Q: What does DFT-HSE06 give for Rb₂TeBr₄I₂ (I4/m)?
A: The computed band gap E_g is 2.46 eV.

Task: estimate the DFT-r2SCAN result for MgHgO₂ (Pmmn) (remark: doubtful: two programs disagree under PBEsol).
Answer: mean nearest-neighbour (NN) spacing 2.104 Å, unit-cell edge length b 4.174 Å, unit cell dimension c 7.411 Å and mean distance between the mercury site and the 6 closest atoms 2.567 Å

Q: What does DFT-PBEsol give for NaSnH (P21/m)?
A: The formation energy per atom is -0.13 eV/atom.

Q: What does DFT-PBEsol give for AgIr₂Sn₂ (P3̄m1)?
A: The volume per atom is 18.7 Å³/atom.

Task: estimate the mBJ result for Ba₂ZrPtO₆ (Fm3̄m) (remark: doubtful).
Answer: harmonic mean of the directional hole effective masses 2.333 m₀

Q: What does PET-MAD-S 1.6 (machine-learned potential) give for Sr₂NF (R3̄m)?
A: The isotropic shear modulus μ (Hill approximation) is 41.45 GPa, the Hill-averaged Young's modulus is 100.2 GPa, the C11 is 121.6 GPa, the C12 is 32.42 GPa, the C13 is 25.45 GPa and the C33 is 107.4 GPa.

Task: estimate the DFT-HSE06 result for BaP (Immm).
Answer: computed lowest direct bandgap 1.066 eV

Task: estimate the PET-OMAD-S (machine-learned potential) result for MoAl₅ (P6₃22).
Answer: bulk modulus K 127 GPa

Q: What does DFT-r2SCAN give for La₃P₂Te (Immm)?
A: The computed band gap E_g is 0.00 eV.

Q: What does DFT-HSE06 give for Cs4Hg2PAs (P-6m2)?
A: The density of states N(E) averaged over approximately E_F ± 0.2 eV is 0.525 states/eV per atom.

Measurements on unstrained GeO2 (P3121) find a highest zone-centre phonon of 960 cm⁻¹ (Raman).
Task: estimate the PET-OMAD-S (machine-learned potential) result for α-quartz GeO2 (P3121) (-3% biaxial strain in the (0001) plane) (remark: without LO-TO splitting).
Answer: highest-frequency Γ mode without LO–TO splitting 891 cm⁻¹

Q: What does DFT-r2SCAN give for AcAgOSe (P4/nmm) (+1% biaxial strain in the (110) plane) (remark: without LO-TO splitting)?
A: The highest-frequency Γ mode without LO–TO splitting is 423 cm⁻¹.

Q: What does DFT-HSE06 give for Al₂PSbO₈ (Cmmm)?
A: The formation energy per atom is -2.26 eV/atom.

Q: What does DFT-r2SCAN give for Pb₂Sn₂S₃Se (R3̄m)?
A: The frequency of the lowest Γ-point optical mode (negative values denote imaginary frequencies) is -48.36 cm⁻¹.

Q: What does DFT-PBEsol give for Rb₂BeO₂ (I4/mmm)?
A: The elastic-constant Debye temperature T_D is 217.2 K.

Q: What does DFT-r2SCAN give for Y₃HfAl₈ (P3m1)?
A: The computed band gap E_g is 0.00 eV.

Task: estimate the DFT-HSE06 result for BaCo₂F₆ (P3̄1m).
Answer: magnetization M 0.67 Bohr magnetons per atom

Q: What does DFT-r2SCAN give for Mg₂CdZn₂Se₅ (R3m) (+1.5% biaxial strain in the (0001) plane)?
A: The total energy per atom referenced to zero strain is 3.540 meV per atom and the average of the two in-plane principal stresses (tension taken as positive) is 1.468 GPa.

Q: What does TM give for ScPt7 (Fm-3m)?
A: The volume per atom is 15.3 Å³/atom.

Q: What does SCAN give for Hf2WN3 (Immm)?
A: The density of states N(E) averaged over approximately E_F ± 0.2 eV is 0.303 states/eV per atom.

Task: estimate the BEEF-vdW result for Mn₂Pt₃Cu (P4/mmm).
Answer: magnetization M 0.00 Bohr magnetons per atom

Task: estimate the MACE-MPA-0+D3(BJ) (machine-learned potential) result for Sr₂Li₂MgO₂Se₂ (I4/mmm).
Answer: isotropic shear modulus μ (Hill approximation) 51.79 GPa, Hill-averaged Young's modulus 123.0 GPa, C11 156.2 GPa, C12 51.61 GPa, C13 30.24 GPa and C33 85.68 GPa

Q: What does optPBE-vdW give for Zr₆WPt (I4/mmm) (at 3 GPa)?
A: The density of states N(E) averaged over approximately E_F ± 0.2 eV is 1.126 states/eV per atom.

Q: What does DFT-HSE06 give for CsK₃Pb₄O₆ (R3)?
A: The harmonic mean of the directional hole effective masses is 0.349 m₀, the isotropic shear modulus μ (Hill approximation) is 11.90 GPa, the Hill-averaged Young's modulus is 29.55 GPa, the highest phonon frequency at q = 0 for the cell used in the calculation is 583.4 cm⁻¹, the mixing enthalpy with respect to I213 K₂Pb₂O₃ and I213 Cs₂Pb₂O₃ is 12.50 meV per atom and the isotropic Poisson ratio (VRH) is 0.241.

Task: estimate the r2SCAN-L result for Ti3S2Se3Te (P3m1).
Answer: density of states N(E) averaged over approximately E_F ± 0.2 eV 0.330 states/eV per atom

Q: What does DFT-HSE06 give for Nb₂S₅ (Fdd2)?
A: The computed band gap E_g is 1.41 eV.

Q: What does DFT-HSE06 give for Ba₂SrZnS₄ (P2/m) (remark: doubtful: it includes the strain energy of another functional's geometry)?
A: The formation energy per atom is -1.72 eV/atom.

Task: estimate the DFT (LDA) result for PbSc₂RuO₆ (R3) (-1% biaxial strain in the (0001) plane).
Answer: density of states N(E) averaged over approximately E_F ± 0.2 eV 0.512 states/eV per atom, DOS spin polarization near E_F -87.21 % and largest local spin magnetic moment μ_spin 1.367 Bohr magnetons

Task: estimate the DFT-PBEsol result for InGaTe₂ (Pmn2₁).
Answer: computed band gap E_g 0.00 eV

Task: estimate the DFT (LDA) result for KCl₃ (R3̄m).
Answer: highest phonon frequency at q = 0 for the cell used in the calculation 284.0 cm⁻¹

Task: estimate the DFT-HSE06 result for ZnPbSn₂Te₄ (P2/m).
Answer: volume per atom 30.6 Å³/atom

Q: What does HSE12s give for Au₃In (Pmmn)?
A: The computed band gap E_g is 0.00 eV.